First-principles data

PBEsol predicts that Mg3V2O8 (Cmce) (+0.5% biaxial strain in the (001) plane) has an energy relative to the unstrained cell of 0.363 meV/atom and a mean in-plane stress, positive in tension of 1.054 GPa. PBEsol predicts that InScTe (P4/nmm) has a density of states within about 0.4 eV of the Fermi level of 0.757 states/eV per atom and a highest zone-centre vibration of the computed cell of 254.1 cm⁻¹. HISS predicts that Cd3Hg3Se5Te (P3m1, trigonal) has a calculated smallest direct gap of 0.326 eV and a hole mass (harmonic mean over directions) of 0.177 m_e. r2SCAN+SOC predicts that Heusler Ag2InLi (Fm-3m, cubic) has a density of states within about 0.2 eV of the Fermi level of 0.267 states/eV per atom and a mean Fermi velocity of 13.02 10⁵ m/s. vdW-DF-cx gives ScSe (F-43m, cubic) a volume of 26.9 Å³ per atom. Experiment gives ScSe (Fm-3m) a volume of 20.09 Å³/atom (diffraction). r2SCAN+SOC gives vacancy-ordered double perovskite Cl6Rb2W (Fm-3m, cubic) a volume of 27.7 Å³ per atom. As measured, Cl6Rb2W (Fm-3m) has a volume of 27.42 Å³/atom (293 K, diffraction). GW (G0W0@r2SCAN) predicts that Br2ClIK4 (I-4, tetragonal) (+2.25% equibiaxial strain in (001)) has a calculated smallest direct gap of 6.828 eV. r2SCAN+D4 predicts that AsGa4P3 (P3m1, trigonal) has a calculated band gap of 1.39 eV. When GaP0.75As0.25 (alloy, F-43m) is measured, the band gap is 2.12 eV (300 K, indirect, single-crystal epitaxial film, optical measurement). TPSSh predicts that LuNb2O8Sc (Cm, monoclinic) has a calculated band gap of 4.35 eV. MS0 gives CdHgSTe (Pmm2) a formation energy of -0.34 eV per atom. PBEsol gives Cd2MgO3 (Immm, orthorhombic) (constrained to the MgZn2O3 lattice) a calculated band gap of 0.86 eV. PBEsol predicts that GeVZr (P4/nmm, tetragonal) has a formation energy of -0.74 eV per atom. PBEsol predicts that HgSe (P3221, trigonal) (uniaxial [1-100] strain of -2.25%) has a lowest optical phonon at the zone centre (negative if imaginary) of 26.67 cm⁻¹. PBEsol gives Sc2In2Y3N7 (R3m) a bulk modulus of 182 GPa. r2SCAN+rVV10 gives PtTa (Amm2, orthorhombic) a density of states within about 0.2 eV of the Fermi level of 0.739 states/eV per atom. HSE12 gives Co6GeSi2Zn3 (Cmmm, orthorhombic) a density of states within about 0.4 eV of the Fermi level of 0.292 states/eV per atom.